compound & space group & case & theory & remark & result & experimental value \\
\hline
Co$_{2}$TlSe$_{2}$ & I4/mmm & (101) slab, 7.3 Å thick film & DFT-LDA & - & density of states within about 0.2 eV of the Fermi level 0.640 states/eV per atom; largest spin moment on one atom 0.001 μB & - \\
Sc$_{4}$CoNi$_{3}$ & P4/mmm & (110) slab, 4.4 Å thick film & hybrid DFT (HSE06) & - & density of states within about 0.2 eV of the Fermi level 0.522 states/eV per atom; spin polarisation near the Fermi level -5.55 %; largest spin moment on one atom 1.607 μB & - \\
UPt3 & P63/mmc & - & HISS & - & density of states within about 0.2 eV of the Fermi level 0.565 states/eV per atom; spin polarisation near the Fermi level 73.40 %; largest spin moment on one atom 1.665 μB & ordered moment 0.03 μB (hexagonal, single crystal, for U, neutron diffraction) \\
DyMn$_{2}$Ge$_{2}$ & I4/mmm & - & rMS-RPBEl & - & density of states within about 0.2 eV of the Fermi level 0.964 states/eV per atom; spin polarisation near the Fermi level -67.54 %; largest spin moment on one atom 4.561 μB & ordered moment 10.2 μB (for Dy) \\
V$_{4}$Mo & R-3m & (0001) slab, 8.7 Å thick film & HSE12s & - & density of states within about 0.2 eV of the Fermi level 0.885 states/eV per atom & - \\
Sc$_{3}$Pd$_{7}$ & C2/m & - & r2SCAN+SOC & - & density of states within about 0.2 eV of the Fermi level 0.321 states/eV per atom & - \\
YHfNi2Al4 & Amm2 & (010) surface, 8.1 Å film & r2SCAN+rVV10 & - & density of states within about 0.2 eV of the Fermi level 0.519 states/eV per atom & - \\
Y3Au2Ag3 & P-62m & - & WC & - & density of states within about 0.2 eV of the Fermi level 0.589 states/eV per atom & - \\
Sn$_{3}$TeSe$_{3}$ & P2$_{1}$/m & (100) slab, 8.8 Å thick film & r2SCAN+rVV10 & - & density of states within about 0.2 eV of the Fermi level 0.298 states/eV per atom & - \\
Ir3Pt & I4/mmm & (100) surface, 5.8 Å film & hybrid DFT (HSE06) & - & density of states within about 0.2 eV of the Fermi level 0.962 states/eV per atom & - \\
ZrTa$_{2}$C & Cmmm & (100) slab, 9.6 Å thick film & DFT-LDA & - & density of states within about 0.2 eV of the Fermi level 0.780 states/eV per atom & - \\
TaRh & Pmma & (100) slab, 13.6 Å thick film & hybrid DFT (HSE06) & - & density of states within about 0.2 eV of the Fermi level 0.512 states/eV per atom & - \\
Au$_{4}$In$_{2}$Sb & R-3m & (11-20) slab, 7.2 Å thick film & hybrid DFT (HSE06) & - & density of states within about 0.2 eV of the Fermi level 0.320 states/eV per atom & - \\
Al & P4132 & (001) surface, 5.2 Å film & DFT (PBEsol) & - & density of states within about 0.2 eV of the Fermi level 0.459 states/eV per atom & - \\
HfNbSn & I4/mmm & (100) slab, 6.0 Å thick film & r2SCAN+SOC & - & density of states within about 0.2 eV of the Fermi level 1.169 states/eV per atom & - \\
MnAlSi & P4/nmm & (001) slab, 5.7 Å thick film & DFT-LDA & - & density of states within about 0.2 eV of the Fermi level 0.896 states/eV per atom; spin polarisation near the Fermi level -39.08 %; largest spin moment on one atom 1.472 μB & - \\
LaRhGa & P-62m & (10-10) surface, 12.3 Å film & MS-PBEl & - & density of states within about 0.2 eV of the Fermi level 0.730 states/eV per atom & - \\
Y4AgAl3 & - & (110) film, about 10 Å thick, with In for the outermost Al & hybrid DFT (HSE06) & - & density of states within about 0.2 eV of the Fermi level 0.529 states/eV per atom & - \\
RhPt$_{8}$Al$_{2}$ & C2/m & (001) slab, 5.9 Å thick film & hybrid DFT (HSE06) & - & density of states within about 0.2 eV of the Fermi level 0.550 states/eV per atom & - \\
Pt5Cu2Ga & Pbam & (100) surface, 10.7 Å film & BEEF-vdW & - & density of states within about 0.2 eV of the Fermi level 0.722 states/eV per atom & - \\
Zr$_{6}$Ga$_{2}$Al & P-62m & (10-10) slab, 13.0 Å thick film & r2SCAN+SOC & - & density of states within about 0.2 eV of the Fermi level 1.347 states/eV per atom & - \\
Sn$_{2}$Si$_{3}$C$_{2}$Ge$_{3}$ & I-4m2 & - & vdW-DF3-opt1 & - & density of states within about 0.2 eV of the Fermi level 0.142 states/eV per atom & - \\
TaCu2Al & P4/mmm & (110) surface, 4.0 Å film & DFT (r2SCAN) & doubtful & density of states within about 0.2 eV of the Fermi level 0.640 states/eV per atom & - \\
ScTiIrNi & F-43m & - & DFT-LDA & - & density of states within about 0.2 eV of the Fermi level 0.894 states/eV per atom; mean Fermi velocity 3.329 10⁵ m/s & - \\
Cu4ScLa & No. 191 & - & DFT (PBEsol) & - & density of states within about 0.2 eV of the Fermi level 0.734 states/eV per atom; shear modulus (Hill average) 24.92 GPa; Young's modulus (Hill average) 68.31 GPa; elastic constant C11 149.6 GPa; elastic constant C12 88.59 GPa; elastic constant C13 61.56 GPa & - \\
CoNi$_{2}$Cu & P4/mmm & (110) slab, 3.5 Å thick film & hybrid DFT (HSE06) & doubtful: the cells may be in different spin or electronic states, so their differences needn't come from the stated change & density of states within about 0.2 eV of the Fermi level 0.117 states/eV per atom; spin polarisation near the Fermi level 66.09 %; largest spin moment on one atom 2.273 μB & - \\
LaCoC & P21/c & (010) surface, 12.5 Å film & DFT-LDA & - & density of states within about 0.2 eV of the Fermi level 0.529 states/eV per atom & - \\
LaZrNi$_{2}$Ge$_{2}$ & P-3m1 & (11-20) slab, 4.2 Å thick film & DFT (r2SCAN) & - & density of states within about 0.2 eV of the Fermi level 0.917 states/eV per atom & - \\
VWGeSi$_{3}$ & P4mm & (110) slab, 6.8 Å thick film & r2SCAN+SOC & - & density of states within about 0.2 eV of the Fermi level 0.778 states/eV per atom & - \\
MgYPdAu & F-43m & (110) slab, 9.6 Å thick film & DFT (r2SCAN) & - & density of states within about 0.2 eV of the Fermi level 0.603 states/eV per atom & - \\
ZrAu3 & Pmmn & (100) surface, 7.2 Å film & DFT (r2SCAN) & - & density of states within about 0.2 eV of the Fermi level 0.824 states/eV per atom & - \\
Pt4Cu & I4/m & (110) surface, 8.6 Å film & hybrid DFT (HSE06) & - & density of states within about 0.2 eV of the Fermi level 0.598 states/eV per atom & - \\